Computed values

TaTiW8 (space group P-1); HSE06; calculated band gap: 0.00 eV
La2MnO4 (space group I4/mmm); r²SCAN (remark: doubtful: the run may have ended in a false, metastable or unconverged electronic or spin state); calculated band gap: 0.42 eV
Au3Ga3SSe5 (space group Cm), on the lattice of In3Ga3SSe5; HSE06+D3(BJ); calculated band gap: 0.00 eV
CaGe3Mg (space group Pmn2_1); HSE06; calculated band gap: 0.00 eV
F4MoN2 (space group P-1), at 4 GPa; optB88-vdW; calculated band gap: 0.00 eV
CdP3SbSi2Zn (space group P1), at 2 GPa; TASK; calculated band gap: 1.67 eV
CaTa2O6 (calcium metatantalate) (space group P4/mmm); r²SCANh; calculated band gap: 3.42 eV; vs experimental value: CaTa2O6 (phase not stated): band gap = 4.0 eV
MgPd2Zn (space group Cmmm); HISS+SOC; calculated band gap: 0.00 eV
InGa4Al2P7 (space group R3m); PBE0+SOC; calculated band gap: 2.58 eV
F6KNaTi (space group P312), +2% biaxial strain in the (10-10) plane; DD-RSH-CAM; calculated band gap: 12.62 eV
Mg2GaPN4 (space group Pmn21), -0.8% biaxial strain in the (001) plane; AK13; calculated band gap: 3.76 eV
Ba2Li2S5Zr (space group C2/m); DSH; calculated band gap: 2.50 eV
CCrN2Nb2 (space group Immm); PBEsol+SOC; calculated band gap: 0.00 eV
CaMoO4 (calcium molybdenum oxide) (space group Cmcm), on the lattice of SrMoO4; MN12-SX; calculated band gap: 5.64 eV; vs experimental value: unstrained CaMoO4 (tetragonal scheelite, I41/a): band gap = 4.5 eV (single crystal, optical absorption)
CdGa2HfO6 (space group P-3m1); M06-HF; calculated band gap: 9.96 eV
MgO (magnesium monoxide), +3.6% biaxial strain in the (110) plane; DD-r²SCANH; calculated band gap: 7.60 eV; vs experimental value: unstrained MgO (Fm-3m): band gap = 7.8 eV